DFT results

Calculations on Br₆InScTl₂ (#146) with DD-r2SCANH yield a calculated largest Eg near the Fermi energy of 4.072 eV and a calculated ε(lowest unoccupied) − ε(highest occupied) of 4.072 eV.
With DD-PBE0, we obtain for Ti substituting for Y in YCu2BiO2Se2 (P4mm) (1 in 4) a calculated largest Eg near the Fermi energy of 0.855 eV, a calculated ε(lowest unoccupied) − ε(highest occupied) of 0.855 eV, a total spin magnetic moment of the cell of 0.999 μ_B and a highest spin moment of any atom of 0.804 μ_B.
With DSH, we obtain for CrO₈SbSc₂ (#65) (remark: doubtful) a calculated largest Eg near the Fermi energy of 1.064 eV.
With rSCAN, we obtain for a neutral missing Ge atom (site 1 of 5) in Ge₅Se₃SnTe₃ (#8) (supercell of 36 atoms) a calculated largest Eg near the Fermi energy of 0.692 eV and a calculated ε(lowest unoccupied) − ε(highest occupied) of 0.000 eV.
With vdW-DF-cx, we obtain for S substituting for O (site 2 of 4) in SrBi2O4 (C2/m) (6.25% S) a calculated largest Eg near the Fermi energy of 2.033 eV and a calculated ε(lowest unoccupied) − ε(highest occupied) of 2.033 eV.
When undoped Rb2SnCl6 (Fm-3m) is measured, the optical gap is 4.42 eV (powder, diffuse reflectance). Calculations on K substituting for Rb in vacancy-ordered double perovskite Rb2SnCl6 (Fm-3m) (1 in 8) with PBEsol yield a calculated largest Eg near the Fermi energy of 2.444 eV and a calculated ε(lowest unoccupied) − ε(highest occupied) of 2.444 eV.
Measurements on Mg0.5Zn0.5O (alloy) find a band gap of 4.5 eV (film). With DD-RSH-CAM, we obtain for a neutral missing Mg atom (site 2 of 2) in MgO₂Zn (#113) (supercell of 32 atoms) (remark: doubtful) a calculated largest Eg near the Fermi energy of 2.843 eV.
With r2SCAN+D3(BJ)-ATM, we obtain for a neutral missing Cl atom in Br₂Cl₄GeRb₂ (#139) (supercell of 36 atoms) a calculated largest Eg near the Fermi energy of 1.974 eV and a calculated ε(lowest unoccupied) − ε(highest occupied) of 0.200 eV.
Calculations on NaLiSn2Br6 (R3) with r2SCAN+rVV10 yield a calculated largest Eg near the Fermi energy of 2.944 eV and a calculated ε(lowest unoccupied) − ε(highest occupied) of 2.944 eV.
With r²SCAN, we obtain for AlIn₂N₃ (#186) a calculated largest Eg near the Fermi energy of 0.827 eV and a calculated ε(lowest unoccupied) − ε(highest occupied) of 0.827 eV.
Experimentally, undoped P2Zn (beta, monoclinic, P21/c) has a band gap of 1.6 eV (exciton optical spectroscopy). Calculations on a Br dopant on a Zn site (site 1 of 2) in beta-P₂Zn (#14) (site fraction 1/16) with HSE06 (remark: doubtful: this method may have relaxed the cell to another structure than the given one) yield a calculated largest Eg near the Fermi energy of 0.694 eV, a calculated ε(lowest unoccupied) − ε(highest occupied) of 0.582 eV, a total spin magnetic moment of the cell of 1 μ_B and a highest spin moment of any atom of 0.320 μ_B.
Calculations on Sc₂Te₃ (#12) with HSE06 yield a calculated largest Eg near the Fermi energy of 0.642 eV and a calculated ε(lowest unoccupied) − ε(highest occupied) of 0.642 eV.
Calculations on a Ga dopant on a Hg site (site 1 of 2) in Cd₅Hg₃Te₈ (#42) (site fraction 1/6) with HSE06 yield a calculated largest Eg near the Fermi energy of 0.712 eV and a calculated ε(lowest unoccupied) − ε(highest occupied) of 0.000 eV.
With GFN1-xTB (tight binding), we obtain for an ultrathin sheet of Pt₃S₂Se₆Sn a calculated largest Eg near the Fermi energy of 1.166 eV and a calculated ε(lowest unoccupied) − ε(highest occupied) of 1.166 eV.
Experiment gives HfO2 (phase not stated) a band gap of 6.0 eV (gate oxide). With HSE06, we obtain for a Mg dopant on a Hf site in cotunnite HfO₂ (site fraction 1/8) a calculated largest Eg near the Fermi energy of 3.507 eV, a calculated ε(lowest unoccupied) − ε(highest occupied) of 1.183 eV, a total spin magnetic moment of the cell of 2 μ_B and a highest spin moment of any atom of 0.522 μ_B.
Calculations on a Rh dopant on a Ru site in hexagonal perovskite Ba₃LaO₉Ru₂ (site fraction 1/4) with HSE06 (remark: doubtful: the cells may be in different spin or electronic states, so their differences needn't come from the stated change) yield a calculated largest Eg near the Fermi energy of 0.631 eV, a total spin magnetic moment of the cell of 7 μ_B and a highest spin moment of any atom of 1.980 μ_B.
Calculations on a Sn dopant on a Ge site in Ge₂HfO₈Si (#12) (site fraction 1/4) with HSE06 yield a calculated largest Eg near the Fermi energy of 4.261 eV and a calculated ε(lowest unoccupied) − ε(highest occupied) of 4.261 eV.
Calculations on Ba3SnO (Imma) with CAM-B3LYP yield a calculated largest Eg near the Fermi energy of 2.050 eV and a calculated ε(lowest unoccupied) − ε(highest occupied) of 2.050 eV.
Calculations on a Ge dopant on an As site (site 1 of 3) in Al₄As₃In₂Sb₃ (#156) (site fraction 1/9) with PBEsol yield a calculated largest Eg near the Fermi energy of 0.334 eV and a calculated ε(lowest unoccupied) − ε(highest occupied) of 0.000 eV.
With HSE12s, we obtain for the neutral Se self-interstitial in MnO₅Se₂ (#15) (supercell of 32 atoms) a calculated largest Eg near the Fermi energy of 3.147 eV, a calculated ε(lowest unoccupied) − ε(highest occupied) of 3.147 eV, a total spin magnetic moment of the cell of 20 μ_B and a highest spin moment of any atom of 4.512 μ_B.
Measurements on undoped CaN2Sn (R-3m) find a band gap of 2.3 eV (UV-vis diffuse reflectance). Calculations on a neutral Li interstitial defect in CaN₂Sn (#166) (supercell of 28 atoms) with r2SCAN+D3(BJ) yield a calculated largest Eg near the Fermi energy of 2.182 eV and a calculated ε(lowest unoccupied) − ε(highest occupied) of 0.000 eV.
With HSE06, we obtain for a neutral missing O atom (site 1 of 5) in AgBiO₈W₂ (#12) (supercell of 24 atoms) a calculated largest Eg near the Fermi energy of 2.345 eV and a calculated ε(lowest unoccupied) − ε(highest occupied) of 2.345 eV.
Calculations on O₄TiV (#29) with HSE06 (remark: doubtful: the cells may differ in a second way, such as a distortion that only some of them made, so their differences needn't come from the stated change) yield a calculated largest Eg near the Fermi energy of 2.433 eV and a calculated ε(lowest unoccupied) − ε(highest occupied) of 2.433 eV.
Calculations on a neutral S-on-Se antisite defect in MgS₂SeZn₂ (#8) (supercell of 36 atoms) with HSE06 yield a calculated largest Eg near the Fermi energy of 3.260 eV and a calculated ε(lowest unoccupied) − ε(highest occupied) of 3.260 eV.
With HSE06, we obtain for a neutral missing S atom (site 3 of 4) in Mg₂Pb₅S₇ (#12) (supercell of 42 atoms) a calculated largest Eg near the Fermi energy of 0.515 eV and a calculated ε(lowest unoccupied) − ε(highest occupied) of 0.515 eV.
As measured, undoped SSn (orthorhombic, Pnma) has a band gap of 1.08 eV (single crystal, 300 K, indirect, optical absorption). With HSE06, we obtain for a Ni dopant on a Sn site in alpha-SSn (site fraction 1/16) (remark: doubtful) a calculated largest Eg near the Fermi energy of 1.190 eV.
Experiment gives undoped MgTe (phase not stated) a band gap of 3.6 eV. With PBEsol, we obtain for As substituting for Te in NiAs-type MgTe (P63/mmc) (1 in 24) a calculated largest Eg near the Fermi energy of 0.847 eV and a calculated ε(lowest unoccupied) − ε(highest occupied) of 0.000 eV.
Calculations on an As dopant on a Te site (site 1 of 5) in CdHgTe₅Zn₃ (#160) (site fraction 1/20) with HSE06 yield a calculated largest Eg near the Fermi energy of 1.255 eV and a calculated ε(lowest unoccupied) − ε(highest occupied) of 0.000 eV.
Calculations on a neutral missing Cs atom (next to 4 F and 2 H) in Cs₅F₄H (#87) (supercell of 30 atoms) with DD-RSH-CAM yield a calculated largest Eg near the Fermi energy of 4.651 eV, a calculated ε(lowest unoccupied) − ε(highest occupied) of 1.577 eV, a total spin magnetic moment of the cell of 1 μ_B and a highest spin moment of any atom of 0.577 μ_B.
Calculations on a neutral missing La atom in La₆O₁₂U (#148) (supercell of 38 atoms) with HSE06 yield a calculated largest Eg near the Fermi energy of 1.982 eV, a calculated ε(lowest unoccupied) − ε(highest occupied) of 0.220 eV, a total spin magnetic moment of the cell of 3 μ_B and a highest spin moment of any atom of 0.561 μ_B.
With optB88-vdW, we obtain for PdS₄Sn (#12) a calculated largest Eg near the Fermi energy of 0.540 eV and a calculated ε(lowest unoccupied) − ε(highest occupied) of 0.540 eV.
When undoped Ge2In2O7 (C2/m) is measured, the band gap is 4.43 eV. With LDA, we obtain for an Y dopant on an In site in monoclinic Ge₂In₂O₇ (site fraction 1/6) a calculated largest Eg near the Fermi energy of 2.275 eV and a calculated ε(lowest unoccupied) − ε(highest occupied) of 2.275 eV.